formula & space group & system & lab value & theory & remark & result \\
\hline
ordered Na$_{0.75}$Li$_{0.25}$S & Amm2 & - & - & vdW-DF3-opt2 & doubtful & m$_e$* 0.68 mₑ \\
aluminum sulfide Al$_3$S$_4$ & C2/m & - & - & r2SCAN & - & average nearest-neighbor distance at the 6-coordinate Al site 2.463 Å \\
Ba$_2$VInAl$_2$S$_8$ & P$\bar{4}$2m & - & - & r2SCAN+rVV10 & doubtful & m$_h$* (harmonic average over directions) 1.423 mₑ \\
Pb3ZnSSe3 & Cm & on the lattice of Pb3CdSSe3 & - & HSE06 & - & ⟨d$_{NN}$⟩ 2.663 Å; average nearest-neighbor distance at the 6-coordinate Zn site 2.882 Å \\
zirconium manganese gallium silicide ZrMn$_6$GaSi$_5$ & P$\bar{6}$m2 & - & - & HSE06 & - & magnetic moment per atom 1.69 Bohr magnetons per atom \\
titanium molybdenum rhenium telluride TiMoReTe$_6$ & Cm & - & - & BEEF-vdW & - & average DOS within approximately ±0.2 eV of the Fermi level 0.313 states/eV per atom \\
C$_6$F$_8$O$_4$ & P$\bar{1}$ & -1.5% [100] uniaxial strain & - & HSE06+D3 & - & atomic volume 12.3 Å³ per atom \\
Rh2Cu3Pt3 & C222 & on the lattice of Rh2Ir3Pt3 & - & LDA & - & average DOS within approximately ±0.2 eV of the Fermi level 1.364 states/eV per atom \\
spinel Ni$_3$Se$_4$ & - & - & - & PBEsol+DMFT & - & maximum PM-phase persistent d-shell moment 0.121 Bohr magnetons; max. instantaneous d moment 1.091 Bohr magnetons; quasiparticle mass renormalisation 1.294 \\
CoPt6Ni & P4/mmm & - & - & PET-OMat-S (machine-learned potential) & - & atomic volume 14.6 Å³ per atom \\
Ge7S2Se2Te3 & R-3m & - & - & MACE-MPA-0 (machine-learned potential) & without LO-TO splitting & highest phonon wavenumber at q = 0 (without LO–TO splitting) 216 1/cm \\
calcium indium cadmium chloride CaIn$_2$CdCl$_6$ & R3 & - & - & LDA & - & m$_h$* (harmonic average over directions) 2.574 mₑ \\
Mn3Si2Te6 & P-31c & at 1.5 GPa & - & HSE06 & not the ground state & magnetic moment per atom 1.34 Bohr magnetons per atom \\
Li5HF4 & R-3m & +1.5% biaxial strain in the (0001) plane & - & PET-MAD-S 1.6+D3(BJ) (machine-learned potential) & - & atomic volume 8.0 Å³ per atom \\
Sb$_7$O$_5$F$_{11}$ & C2 & - & - & r2SCAN & - & theoretical VBM–CBM gap 3.98 eV \\
Au6Cd & R-3 & - & - & OFR2 & - & average DOS within approximately ±0.2 eV of the Fermi level 0.267 states/eV per atom \\
C$_4$H$_4$TlI$_3$N$_2$ & P$\bar{1}$ & +1.5% [010] uniaxial strain & - & LDA & doubtful & m$_h$* (harmonic average over directions) 2.982 mₑ \\
zinc manganese fluoride ZnMnF$_6$ & P312 & - & - & DD-RSH-CAM & - & maximum site-projected spin moment 3.120 Bohr magnetons \\
Ta-Pd compound TaPd & Pm$\bar{3}$m & - & - & HISS & - & atomic volume 16.5 Å³ per atom \\
pyrochlore Ca$_2$Ta$_2$O$_7$ & - & +2% biaxial strain parallel to (001), zero out-of-plane strain & - & HSE06 & - & theoretical smallest direct gap 3.697 eV; m$_h$* (harmonic average over directions) 1.787 mₑ; energy difference ΔE with respect to the unstrained lattice 11.59 meV atom⁻¹; average in-plane stress (tensile positive) 7.316 GPa \\
Mn-Pt-Au compound Mn$_5$Pt$_4$Au & P4/mmm & ferromagnetically ordered & - & LDA & - & average DOS within approximately ±0.4 eV of the Fermi level 0.729 states/eV per atom; degree of spin polarisation around E$_F$ -30.41 %; maximum site-projected spin moment 3.756 Bohr magnetons \\
Cd3PbTe4 & Pm-3m & - & - & PBEsol & without LO-TO splitting & highest phonon wavenumber at q = 0 (without LO–TO splitting) 121 1/cm \\
Hf3AuN & Pm-3m & +2% biaxial strain in the (110) plane & - & r2SCAN & - & average DOS within approximately ±0.2 eV of the Fermi level 0.528 states/eV per atom; energy difference ΔE with respect to the unstrained lattice 12.14 meV atom⁻¹; average in-plane stress (tensile positive) 5.733 GPa \\
Mo4CoPt2Ni & Amm2 & - & - & MACE-MPA-0 (machine-learned potential) & - & bulk modulus B 249 GPa \\
TiAg2Al & P4/mmm & - & - & EAM (force field) & doubtful: it relaxed to a cell whose proportions differ from the given one's by over 8% & arithmetic mean of the Voigt and Reuss shear moduli 27.27 GPa; VRH-averaged elastic modulus E 75.13 GPa; elastic stiffness constant C$_{11}$ 167.8 GPa; elastic stiffness constant C$_{12}$ 66.27 GPa; elastic stiffness constant C$_{13}$ 88.68 GPa; elastic stiffness constant C$_{33}$ 110.1 GPa \\
CuPS$_3$ & P4$_2$/mnm & P = 3 GPa & - & PBEsol & - & atomic volume 18.5 Å³ per atom \\
barium antimonide BaSb$_3$ & P2$_1$/c & - & - & revTPSS & - & atomic volume 35.7 Å³ per atom \\
C$_{18}$H$_8$N$_4$O$_2$ & C2/m & P = 2 GPa & C18H8N4O2 (C2/m) at ambient pressure: volume 10.04 Å³/atom (296 K, diffraction) & vdW-DF3-opt2 & - & atomic volume 8.6 Å³ per atom \\
niobium carbide NbC & P6$_3$/mmc & - & - & RPA@r2SCAN & - & energy relative to the rock-salt phase 10.82 meV atom⁻¹ \\
cesium calcium tin oxide Cs$_2$CaSnO$_4$ & P$\bar{1}$ & ordered P$\bar{1}$ structure & - & r2SCAN & doubtful & m$_h$* (harmonic average over directions) 2.363 mₑ \\
I-Cu$_2$WS$_4$ & I$\bar{4}$2m & - & - & rev-vdW-DF2 & - & formation enthalpy -0.53 eV atom⁻¹ \\
NbMo3S7Se & P3m1 & - & - & SOGGA & doubtful: it includes the strain energy of another functional's geometry & formation enthalpy -0.97 eV atom⁻¹ \\